Calculated properties

## L10 NiZn (space group P4/mmm), +3% biaxial strain in the (001) plane
PBE results
density of states within about 0.2 eV of the Fermi level: 0.394 states/eV per atom
mean Fermi velocity: 5.962 10⁵ m/s
energy relative to the unstrained cell: 4.474 meV/atom
mean in-plane stress, positive in tension: 2.141 GPa

## ordered Zr₂Al₀.₅In₀.₅ (space group P6̄m2, hexagonal)
rSCAN results
density of states within about 0.2 eV of the Fermi level: 0.932 states/eV per atom

## Hf₂ZrSe₃Te₃ (space group Cm, monoclinic), -1% [010] uniaxial strain
PBE+D3(BJ) results
density of states within about 0.2 eV of the Fermi level: 0.222 states/eV per atom
energy relative to the unstrained cell: 0.666 meV/atom
uniaxial stress, positive in tension: -0.765 GPa

## Cr6Cu2CN (space group Fm-3m)
PBEsol results
density of states within about 0.2 eV of the Fermi level: 1.344 states/eV per atom

## ZrCd2 (space group I4/mmm), +1.5% biaxial strain in the (001) plane
LDA results
density of states within about 0.2 eV of the Fermi level: 0.663 states/eV per atom
mean Fermi velocity: 5.198 10⁵ m/s

## NbN (space group P6₃mc, hexagonal)
LDA results
density of states within about 0.2 eV of the Fermi level: 0.292 states/eV per atom
mean Fermi velocity: 3.362 10⁵ m/s
energy relative to the WC type structure: 472.9 meV/atom

## alpha-Ga, under biaxial strain of +0.5% in the (100) plane
PBE results
density of states within about 0.2 eV of the Fermi level: 0.226 states/eV per atom
mean Fermi velocity: 7.542 10⁵ m/s

## MoBiF (space group P6̄m2, hexagonal)
rev-vdW-DF2 results
density of states within about 0.2 eV of the Fermi level: 0.781 states/eV per atom
spin polarisation near the Fermi level: 48.79 %
largest spin moment on one atom: 1.767 μB

## Mn3Sn (space group P63/mmc)
PBEsol results
density of states within about 0.2 eV of the Fermi level: 0.961 states/eV per atom
spin polarisation near the Fermi level: 12.61 %
largest spin moment on one atom: 1.648 μB
experimental value: ordered moment = 2.54 μB (single crystal, for Mn, single-crystal neutron diffraction at 300 K)

## AuPb₄ (space group Ccce, orthorhombic), keeping the AuSn₄ lattice
PBEsol results
density of states within about 0.2 eV of the Fermi level: 0.452 states/eV per atom

## ZrTaC₂ (space group R3̄m, rhombohedral), applied [11̄00]–[0001] shear of +4.5%
LDA results
density of states within about 0.2 eV of the Fermi level: 0.281 states/eV per atom
mean Fermi velocity: 7.114 10⁵ m/s
energy relative to the unstrained cell: 18.50 meV/atom
shear stress: 11.26 GPa

## HfZr₂TiN₄ (space group Pmm2, orthorhombic)
PBEsol results
density of states within about 0.2 eV of the Fermi level: 0.275 states/eV per atom